Th(SO4)2·9H2O (P21/m): calculated and measured properties

### Volume
| source | value | notes |
|---|---|---|
| r2SCAN+rVV10 | 9 Å³/atom | calculated |
| experiment | 9.27 Å³/atom | 298 K, diffraction |